## low quartz (silicon(IV) oxide), (0001) in-plane biaxial strain of +2%, no out-of-plane cell relaxation
BKS (force field) results
remark: without LO-TO splitting
ω_max(Γ): 1227 cm^-1
experiment: unstrained SiO2 (P3221): highest zone-centre phonon = 1157 cm⁻¹ (1.5 K, infrared reflectivity fit)

## monoclinic Al₄N₃P in Pm, (001)-plane biaxial strain: +1.5%
HSE06@PBE results
computed minimum direct band gap: 1.426 eV

## hexagonal SbTe in P6₃/mmc, initialized in the wurtzite phase
PET-OMAD-S (machine-learned potential) results
volume per atom: 37.7 Å^3/atom

## rhombohedral AgBiO₂ in R3̄m
PBEsol results
enthalpy of formation: -0.60 eV per atom

## trigonal NaKNbSe₂ in P3m1
PET-OMat-S (machine-learned potential) results
min. optical phonon freq. at Γ (imag. as negative): 71.90 cm^-1

## tetragonal Pb₂HfSnO₆ in P4mm, (001)-plane biaxial strain: -1%
PET-OMAD-S (machine-learned potential) results
volume per atom: 13.7 Å^3/atom

## hexagonal diamond (carbon), under 8 GPa pressure
LDA results
electron effective mass: 0.37 m0
experiment: C (diamond, Fd-3m) at ambient pressure: electron mass = 0.386 m_e (single crystal, conductivity, time-resolved cyclotron resonance)

## rhombohedral Zr₃N₂ in R3̄c, [0001]–[11̄00] shear strain: +3.6%
PET-OMat-S (machine-learned potential) results
E_strained − E_unstrained: 5.548 meV atom⁻¹
shearing stress: 3.372 GPa